trigonal ordered Hg0.25Cd0.75S0.5Se0.5 [No. 156]; HSE06; calculated direct gap Eg,dir 0.882 eV
cubic AuCdLiSn [No. 216]; r2SCAN+D3(BJ); calculated band gap Eg 0.0 eV
monoclinic GeNi3Si3V [No. 6]; LDA; ΔEf -0.4 eV/atom
rhombohedral BrGa2N [No. 160], 1 GPa; PBEsol; unit-cell parameter a 3.271 angstrom; length of lattice vector c 24.28 angstrom; mass density 5.169 g/cm³; mean NN distance 2.271 angstrom; average first-shell bond length around the Ga site 2.935 angstrom
rhombohedral AuPd [No. 166], (0001) biaxial strain, ε∥ = +1%, ε⊥ = 0; SCAN; calculated band gap Eg 0.0 eV
rhombohedral Co4PdPt [No. 166]; rSCAN; net magnetization 1.4 Bohr magnetons per atom
hexagonal boron monoarsenide [No. 194], ε_[11-20] = +1.5%, uniaxial; LDA (VWN); calculated band gap Eg 0.0 eV; vs observed: unstrained BAs (cubic (zinc blende), F-43m): band gap 1.82 eV (single crystal, 300 K, UV-visible absorption)
NaAgH2O2 [Pma2]; SevenNet-0 (machine-learned potential) (remark: doubtful: it relaxed to a cell whose proportions differ from the given one's by over 8%); V/N 12 A^3/atom